{"compound": "HgZn17PdTe18", "space_group": "Pmn21", "method": "DFT-r2SCAN", "bulk modulus K [GPa]": 49}
{"compound": "N4 O4 Si5(010)", "space_group": "Pmc2_1, No. 26", "method": "DFT-PBEsol", "ionization potential [eV]": 6.70}
{"compound": "Sr5Sb2As", "space_group": "Pnma", "method": "r2SCAN+rVV10", "mean atomic volume [Å^3/atom]": 34.7}
{"compound": "LiMn6Ge6", "space_group": "P6/mmm", "method": "DFT-r2SCAN", "formation energy from the elements [eV per atom]": -0.16}
{"compound": "Bi3 Li2 O13 Sr1 Tc1", "space_group": "P-3, No. 147", "method": "vdW-DF-cx", "mean atomic volume [Å^3/atom]": 15.0}
{"compound": "In2 S1 Te1", "space_group": "R3m, No. 160", "method": "DFT-HSE06", "calculated bandgap [eV]": 1.11}
{"compound": "Ba3 N4 O9 Si6(0001)", "space_group": "P3, No. 143", "method": "DFT-r2SCAN", "remark": "may be polar", "E_surf [J/m²]": 1.03}
{"compound": "brucite magnesium hydroxide", "space_group": "P-3m1, No. 164", "method": "DFT-r2SCAN", "formation energy from the elements [eV per atom]": -1.87, "expt.": "formation enthalpy -924.54 kJ/mol (298.15 K)"}
{"compound": "β′-As2Te3", "space_group": "P21/m", "method": "DFT-HSE06", "calculated bandgap [eV]": 0.62, "expt.": "As2Te3 (amorphous): optical gap 0.82 eV (298 K, Tauc extrapolation, quadratic law, optical absorption)"}
{"compound": "rubidium metasilicate", "space_group": "Cmcm, No. 63", "method": "DFT-HSE06", "magnetic moment per atom [μB per atom]": 0.00}
{"compound": "D03 TaW3", "method": "DFT-r2SCAN", "ρ [g/cm³]": 18.65, "energy above the lowest-energy combination of other phases [meV atom⁻¹]": 6, "cohesion energy [eV per atom]": 8.06, "total DOS at the Fermi energy [per eV per atom]": 0.40}
{"compound": "Sc-Os compound Sc2Os", "space_group": "I4/mmm, No. 139", "system": "(001) surface", "method": "DFT-r2SCAN", "vacuum work function [eV]": 3.30}
{"compound": "TaMo5N9", "space_group": "Cm", "method": "DFT-r2SCAN", "ρ [g/cm³]": 7.92, "energy above the lowest-energy combination of other phases [meV atom⁻¹]": -8, "cohesion energy [eV per atom]": 5.94, "total DOS at the Fermi energy [per eV per atom]": 0.16}
{"compound": "nickel indium selenide (NiIn8Se6)", "space_group": "Pnnm, No. 58", "method": "r2SCAN+rVV10", "mean atomic volume [Å^3/atom]": 26.1}
{"compound": "Pb2TeO5", "space_group": "C2/c", "method": "r2SCAN+rVV10", "formation energy from the elements [eV per atom]": -1.31}
{"compound": "C3 O2 Ti5", "space_group": "C2/m, No. 12", "method": "DFT-r2SCAN", "magnetic moment per atom [μB per atom]": 0.00}
{"compound": "LiBaMgAlSiN4", "space_group": "I-4", "method": "PBEsol ΔSCF, scaled to measurement", "predicted lowest Ce³⁺ 4f → 5d excitation energy [eV]": 1.98}
{"compound": "Co-Ir compound CoIr4", "space_group": "I4/m, No. 87", "method": "DFT-r2SCAN", "mean formation energy of a set of vacancies [eV]": 1.98}
{"compound": "Pd-Pt-Ga compound Pd3PtGa4", "space_group": "R3, No. 146", "system": "slab: large", "method": "DFT-r2SCAN", "remark": "−0.44 eV on another face", "meta-GGA (r2SCAN) adsorption energy for *H [eV]": 0.10}
{"compound": "W-Pd compound WPd2", "space_group": "I4/mmm, No. 139", "method": "linear response in LDA", "highest Stoner factor": 0.72}
{"compound": "calcium hexafluorosilicate", "space_group": "P4_2/mcm, No. 132", "method": "DFT-HSE06", "calculated bandgap [eV]": 9.99}
{"compound": "cerium bismuth thorium oxide (Ce8BiTh3O24)", "space_group": "P3m1, No. 156", "method": "DFT-r2SCAN", "modulus of rigidity [GPa]": 72, "elastic modulus (E) [GPa]": 190}
{"compound": "B1 F24 P7 Pt2", "space_group": "R3m, No. 160", "method": "HSE06+D3", "calculated band gap in the presence of spin-orbit coupling [eV]": 3.89, "ρ [g/cm³]": 3.16, "energy above the lowest-energy combination of other phases [meV atom⁻¹]": 68}
{"compound": "strontium gold tin selenide (SrAu2SnSe4)", "space_group": "I222, No. 23", "method": "rev-vdW-DF2", "magnetic moment per atom [μB per atom]": 0.00}